Task: estimate the PBE result for ordered Hg0.375Zn0.625Se [#6] ((001) biaxial strain, ε = +1%).
Answer: mean atomic volume 26.5 Å³/atom

Q: What does PET-OMAD-S (machine-learned potential) give for ordered Ta0.25Nb0.75P [#6]?
A: The mean atomic volume is 16.5 Å³/atom.

Task: estimate the PET-OMat-S (machine-learned potential) result for Ru2Ni [P-3m1].
Answer: mean atomic volume 13.0 Å³/atom

Task: estimate the r2SCAN result for Sc2InN3 [Immm].
Answer: mean atomic volume 11.8 Å³/atom

Q: What does PBEsol give for ordered TaSi0.75Ge0.25 [#47]?
A: The mean atomic volume is 15.7 Å³/atom.

Q: What does PBE give for B2 NiAl [Pm-3m] (+2% uniaxial strain along [110])?
A: The mean atomic volume is 12.2 Å³/atom.
Measurements on unstrained NiAl (Pm-3m) find a volume of 11.96 Å³/atom (diffraction).

Q: What does PBEsol give for A15 GeV3 [#223]?
A: The mean atomic volume is 13.1 Å³/atom.
In the lab, it shows a volume of 13.55 Å³/atom (diffraction).

Q: What does PBE give for GaInSe3 [#12]?
A: The mean atomic volume is 26.4 Å³/atom.

Task: estimate the r2SCAN result for Ge3MoSi3W2 [#107].
Answer: mean atomic volume 14.2 Å³/atom

Task: estimate the PW91 result for δ-titanium(II) hydride.
Answer: mean atomic volume 7.2 Å³/atom
In the lab, TiH2 (Fm-3m) shows a volume of 7.25 Å³/atom (diffraction).

Task: estimate the GFN1-xTB (tight binding) result for Ga3O6Sc [#8] ((001) biaxial strain, ε = +2%).
Answer: mean atomic volume 10.6 Å³/atom

Q: What does MACE-MPA-0 (machine-learned potential) give for Sr2ZrRuO6 [C2/m] (-0.75% uniaxial strain along [100])?
A: The mean atomic volume is 13.4 Å³/atom.

Task: estimate the PBE+D3(BJ) result for GaAlNP [P3m1] (+0.8% biaxial strain in the (0001) plane).
Answer: mean atomic volume 15.4 Å³/atom

Q: What does PBEsol give for KLaO6Zr2 [#38]?
A: The mean atomic volume is 14.0 Å³/atom.

Q: What does PBEsol give for divanadium hydride [#141] ((001) biaxial strain, ε = -3%)?
A: The mean atomic volume is 8.9 Å³/atom.

Task: estimate the Stillinger-Weber (force field) result for ordered Cd0.5Hg0.5Te [#115].
Answer: mean atomic volume 33.8 Å³/atom